Simulation summary

crystal  space group  system  method  remark  result  expt.
ordered CdSe0.6Te0.4  R3m  -  DFT (PBEsol)  -  formation energy -0.48 eV per atom  -
ordered Sc1.5Al1.5NO3  C2/m  -  DFT (PBEsol)  -  volume 10.7 Å³ per atom  -
CoFeGaV  F-43m  -0.8% (001) biaxial strain  DFT (r2SCAN)  -  net magnetic moment 0.26 μB per atom  -
gallium antimonide-I  -  [110]–[001] shear strain: +1.5%  DFT (PBEsol)  doubtful: the gap is so narrow that the bands may be crossed or inverted  calculated band gap 0.02 eV  unstrained GaSb (zinc blende, F-43m): band gap = 0.72 eV (300 K, optical absorption)
CdSnN2 (cadmium tin nitride)  I-42d  -  DFT (PBEsol)  without LO-TO splitting  highest zone-center phonon frequency 650 cm⁻¹  -
CuLa2LiO2Te2  P-4m2  -  hybrid DFT (HSE06)  doubtful: it includes the strain energy of another functional's geometry  formation energy -2.26 eV per atom  -
Br6CdCsSc  P312  -  DFT-LDA  -  elastic constant C33 16.83 GPa; elastic constant C44 7.16 GPa; Poisson's ratio (Hill average) 0.365; longitudinal speed of sound in a polycrystal 2.495 km/s; transverse speed of sound in a polycrystal 1.151 km/s; elastic Debye temperature 116.9 K  -
MgRhZn  Pm  -  DFT (PBEsol)  -  bulk modulus 114 GPa  -
BGa2InP4  R3m  at the lattice parameters of InGa2BAs4  HISS  -  calculated smallest direct gap 1.058 eV  -
ordered Hf0.5Zr0.5S2  P2/m  -  RS-DDH  -  calculated band gap 1.72 eV  -
Cs2AgInCl6 double perovskite  Fm-3m  -  r2SCAN+D3(BJ)  -  highest zone-centre vibration of the computed cell 290.6 cm⁻¹  -
rhombohedral perovskite potassium niobate  -  -  DFT (r2SCAN)  doubtful  hole mass (harmonic mean over directions) 1.689 m_e  -